Within r2SCAN, the (100) surface of InAgTe2 [P-421m] (7.3 Å film) is found to have an ionisation energy of 5.33 eV.
The (010) facet of MgCdHgTe₃ [Imm2] (slab thickness = 9.2 Å) was studied in PBEsol, where its ionisation energy equals 5.31 eV.
The Y_{Hf} defect in Li₆Hf₂O₇ [C2/c] (1/4 substitution) was studied in PW91 (remark: doubtful: it includes the strain energy of another functional's geometry), where its ΔE_sub equals 3.10 eV.
Within PBE, the (010) facet of PtNiSi₂ [Pmc2₁] (slab thickness = 11.7 Å) is found to have an electron work function of 4.70 eV.
The neutral Mg_{Zn} defect in ordered Mg₀.₅Zn₀.₅O [R3̄m] (28-atom cell, chemical potentials of the pure elements) was studied in PBE (remark: doubtful: it includes the strain energy of another functional's geometry), where its E_form equals -2.75 eV.
Within r2SCAN, the (101) facet of protactinium tetrabromide (PaBr₄) [I4₁/amd] (slab thickness = 11.8 Å) is found to have a largest atomic spin magnetic moment of 0.924 μ_B.
The Ni_{Cr} defect in a sheet of chromium(III) oxychloride (CrOCl) (1/8 substitution) was studied in PBEsol (remark: doubtful), where its a-axis length equals 3.163 Å, its lattice parameter b equals 3.799 Å, its distance between the outermost atomic planes equals 5.048 Å, its average distance from the dopant site to its 4 nearest neighbors equals 2.092 Å and its relative change in area per atom equals -0.809 %.
Within LDA, a two-dimensional (2D) nanosheet of orthorhombic germanium monosulfide [Pnma] (number of layers: 4) is found to have a calculated Eg of 1.22 eV. Measurements on GeS (Pnma) find a band gap of 1.6 eV (nanostructure, 60 layers, absorption edge).
The (010) facet of AgGaSeTe [Cc] (slab thickness = 8.6 Å) was studied in vdW-DF-cx, where its electron affinity χ equals 3.87 eV.
ZnCdTi₂O₆ [R3] was studied in PBEsol (remark: doubtful), where its me* equals 2.75 m_e.
Within EAM (force field), PtNiCu2 [C2/m] is found to have a lowest zone-centre optic mode frequency (negative when imaginary) of 97.19 cm^-1.
Within PBEsol, AgSbS₃ [C2/m] is found to have a me* of 0.15 m_e.
The (110) facet of Mo₂Co₂Ni [I4/mmm] (slab thickness = 3.7 Å) was studied in PBEsol, where its surface energy γ equals 2.83 J m-2.
Within r2SCAN, hafnium silicate (HfSiO₄) [Fmmm] (remark: doubtful) is found to have a directional harmonic mean hole mass ⟨1/mh*⟩⁻¹ of 1.774 m_e.
Ta₃W₃C₅ [Cm] was studied in PBE, where its DOS within ~0.4 eV of EF equals 0.386 states/eV per atom.
Within r2SCAN, MgZnGe₂O₆ [R3] is found to have an a-axis length of 4.953 Å and a cell parameter along the c axis of 13.82 Å.